ordered Cd0.2Hg0.4Zn0.4Se in R3m, rhombohedral
functional: PET-MAD-S 1.6 (machine-learned potential)
volume: 26.7 Å³/atom

YMo2W2Cu3O12 in C2/m, monoclinic
functional: MACE-MPA-0 (machine-learned potential)
volume: 11.6 Å³/atom

Te2O3F2 in P-1, triclinic
functional: HSE06+D3
volume: 15.0 Å³/atom

ordered Hf0.75Zr0.25O2 in I-42m, tetragonal
functional: MACE-MPA-0 (machine-learned potential)
volume: 11.4 Å³/atom

ordered SnS1.2Se0.8 in C2/m, monoclinic
functional: HSE06+D3
volume: 24.8 Å³/atom

CdS in P42/mnm
functional: GAM
volume: 28.3 Å³/atom
measured: CdS (F-43m): volume 24.81 Å³/atom (diffraction)

AgIn2PTe2 in I-4m2, tetragonal
functional: GGA-PBEsol
remark: doubtful: it relaxed to a cell whose proportions differ from the given one's by over 8%
volume: 30.3 Å³/atom

ordered MgSn0.5Ge0.5O3 in C2/m, monoclinic
functional: rigid-ion Morse (force field)
volume: 10.2 Å³/atom

CoSbTe in P2_1/c, monoclinic
functional: GGA-PBEsol
volume: 20.3 Å³/atom

Yb4H4BrCl3 in I4mm
functional: r²SCAN
volume: 17.2 Å³/atom

LaYPo2 in P4/mmm, tetragonal
functional: PET-MAD-S 1.6 (machine-learned potential)
volume: 33.9 Å³/atom

In3PAs2 in Pm, monoclinic
functional: r2SCAN+D4
volume: 27.3 Å³/atom

LaAgInGa in F-43m, cubic
functional: r2SCAN+rVV10
volume: 22.8 Å³/atom

Fe2Pt4Ni3 in C2/m, monoclinic
functional: r²SCAN
volume: 13.2 Å³/atom

GeSe in P3m1
functional: rev-vdW-DF2
volume: 26.0 Å³/atom
measured: GeSe (Pnma): volume 22.57 Å³/atom (diffraction)

Ag5Cu in P4/mmm, tetragonal
functional: PET-OMat-S (machine-learned potential)
volume: 16.8 Å³/atom

Y3AuZn2 in P4/mmm
functional: PET-MAD-S 1.6 (machine-learned potential)
volume: 22.8 Å³/atom

MgY6Ru5 in Immm, orthorhombic
functional: GGA-PBEsol
volume: 19.7 Å³/atom

ordered MgSe0.5Te0.5 in R-3m, rhombohedral
functional: PBEsol+D4
volume: 22.5 Å³/atom

ErNi2Ge2 in I4/mmm, tetragonal
functional: PET-OMat-S (machine-learned potential)
volume: 16.0 Å³/atom

Cs2TlMnCl6 in Fm-3m
functional: PET-OMat-S (machine-learned potential)
volume: 32.0 Å³/atom

ZrNb5Ir2 in P-4m2, tetragonal
functional: r²SCAN
volume: 17.4 Å³/atom

Sr5CaSe6 in P-62m, hexagonal
functional: MACE-MPA-0 (machine-learned potential)
volume: 30.7 Å³/atom

Ga3P2Sb in Cm, monoclinic
functional: MACE-MPA-0 (machine-learned potential)
volume: 23.7 Å³/atom